Simulation summary

Cu2CaBa2Tl2O8 [I4/mmm]
functional: GGA-PBE
μ_spin(Cu): 0.00 μB

CuCdSe2O6 [P2_1/c]
functional: r²SCAN+rVV10
μ_spin(Cu): 0.68 μB

trippkeite CuAs2O4
functional: SCAN
μ_spin(Cu): 0.71 μB

CuBaB2O5 [C2]
functional: GGA-PBEsol
μ_spin(Cu): 0.59 μB

tolbachite (CuCl2)
functional: vdW-DF2
μ_spin(Cu): 0.47 μB
expt.: ordered moment 0.5 μB (monoclinic layered, for Cu, 2 K, neutron powder diffraction)

CuNd2BaO5 [P4/mbm]
functional: r²SCAN+U
remark: 4f moments left out
μ_spin(Cu): 0.63 μB

CuSO4 [Pnma]
functional: RPBE
remark: it relaxed far from the starting structure
μ_spin(Cu): 0.56 μB
expt.: ordered moment 0.83 μB (for Cu, 4.2 K)

T′-CuNd2O4 [I4/mmm]
functional: r²SCAN
remark: 4f moments left out
μ_spin(Cu): 0.48 μB
expt.: ordered moment 0.46 μB (for Cu, 80 K, neutron powder diffraction)

triclinic CuWO4 [P-1]
functional: MS2
μ_spin(Cu): 0.70 μB
expt.: ordered moment 0.67 μB (for Cu)

perovskite CuKF3 [I4/mcm]
functional: DFT-LDA
μ_spin(Cu): 0.00 μB
expt.: ordered moment 0.48 μB (polytype a, for Cu)

chalcanthite (CuSO4·5H2O)
functional: BLYP
μ_spin(Cu): 0.68 μB

monoclinic CuF2 [P21/c]
functional: B3LYP
μ_spin(Cu): 0.80 μB
expt.: ordered moment 0.75 μB (monoclinic distorted rutile, for Cu, neutron powder diffraction)

LiCuVO4 [Imma]
functional: HSE
μ_spin(Cu): 0.75 μB
expt.: ordered moment 0.31 μB (for Cu, by neutron diffraction, on a single crystal)

V2CuS4 [Fd-3m]
functional: revPBE+D3
μ_spin(Cu): 0.00 μB
μ_spin(V): 1.04 μB

Y-211 (CuY2BaO5)
functional: GGA-PBE
μ_spin(Cu): 0.54 μB
expt.: ordered moment 0.55 μB (orthorhombic Pnma, for Cu, neutron diffraction)

BaHo2CuO5 [Pnma]
functional: r²SCAN+D4
remark: 4f moments left out
μ_spin(Cu): 0.63 μB